Computed values

Na4IBr3 (Pm-3m, no. 221) / PBEsol / hole effective mass (harmonic mean over directions) 0.881 mₑ / shear modulus (VRH average) 11.01 GPa / isotropic Young's modulus in the Voigt–Reuss–Hill (VRH) scheme 27.89 GPa / Γ-point frequency of the computational cell's topmost phonon branch 187.4 cm⁻¹ / excess enthalpy over a mechanical mixture of Fm-3m NaI and Fm-3m NaBr 17.13 meV atom⁻¹ / Poisson's ratio (Hill) 0.267
TlCl (Fm-3m), on the lattice of CsCl / GW (G0W0 from PBE) / calculated bandgap 4.89 eV [lab value: unstrained TlCl (cubic, Pm-3m): band gap = 3.2 eV]
γ-TiAl, (1+1) SL / PBE / ρλ figure of merit for c-axis transport 10.34 10⁻¹⁶ Ω m²
half-Heusler MgPtSb (F-43m) / PBEsol / atomic volume 20.6 Å3/atom
La3CdHg2 (P-3m1, no. 164) / r²SCAN / enthalpy of formation -0.52 eV per atom
Nb2AsP3 (Cm, no. 8) / PBEsol / enthalpy of formation -0.73 eV per atom
2H-SiGe / HSE06 / calculated smallest valence-to-conduction band gap at the same k-point 1.140 eV
zinc-blende BP (F-43m, no. 216) / PBE / hole effective mass (harmonic mean over directions) 0.277 mₑ
L12 Ag3In, under an applied pressure of 7.5 GPa / PET-OMAD-S (machine-learned potential) / bulk modulus B_0 139 GPa
GaAl3Sb2As2 (P-4m2, no. 115) / PET-OMat-S (machine-learned potential) / atomic volume 26.7 Å3/atom
rock-salt LiH / LDA / bulk modulus B_0 41 GPa [lab value: bulk modulus = 33.7 GPa]
K4BrF3 (Pm-3m, no. 221) / PBEsol / atomic volume 24.5 Å3/atom